OFR2 gives InY2Pd3 (space group P4/mmm) a formation energy of -0.8 eV atom⁻¹.

HSE06+D3(BJ) predicts that C2N4O4S3 (space group C2/c, no. 15) (remark: doubtful: it includes the strain energy of another functional's geometry) has a formation energy of 0.2 eV atom⁻¹.

DFT (PBEsol) predicts that Y2VAsO8 (space group I-4, no. 82) has a formation energy of -2.8 eV atom⁻¹.

MACE-MPA-0 (machine-learned potential) gives In3AlN2As2 (space group P3m1, no. 156) a formation energy of 0.0 eV atom⁻¹.

SevenNet-l3i5 (machine-learned potential) gives Cu2CdTiSeS3 (space group P1, no. 1) a formation energy of -0.7 eV atom⁻¹.

HSE06 hybrid DFT gives Mg3Y2LuN3O3 (space group C2/m, no. 12) a formation energy of -2.2 eV atom⁻¹.

MACE-MPA-0 (machine-learned potential) gives cadmium metaborate (CdB2O4) (space group Cccm, no. 66) a formation energy of -2.1 eV atom⁻¹.

DFT (PBEsol) predicts that V9Se8 (space group P1, no. 1) has a formation energy of -0.7 eV atom⁻¹.

r2SCAN meta-GGA gives CoPt (space group P4/nmm) a formation energy of -0.1 eV atom⁻¹. Experimentally, CoPt (P4/mmm) has a formation enthalpy of -25 kJ/mol (thermochemical compilation).

SevenNet-l3i5 (machine-learned potential) predicts that FeCo3Ge (space group Cmcm, no. 63) has a formation energy of -0.2 eV atom⁻¹.

DFT (PBEsol) gives Pb5Ge3O8 (space group Cm, no. 8) a formation energy of -1.2 eV atom⁻¹.

MACE-MPA-0 (machine-learned potential) gives CuFeNi4 (space group Pmmm, no. 47) a formation energy of 0.0 eV atom⁻¹.

r2SCAN meta-GGA predicts that ZrGe2SiO8 (space group Cmmm, no. 65) has a formation energy of -2.5 eV atom⁻¹.

r2SCAN meta-GGA predicts that Zr5Mn3 (space group P4/mmm, no. 123) (remark: doubtful: it includes the strain energy of another functional's geometry) has a formation energy of 0.1 eV atom⁻¹.

r²SCAN+D3(BJ) gives C4H6N2Se2Ge (space group Pmmn) a formation energy of 0.0 eV atom⁻¹.

SevenNet-l3i5 (machine-learned potential) predicts that La2TiZnAs2O2 (space group P-4m2, no. 115) has a formation energy of -1.9 eV atom⁻¹.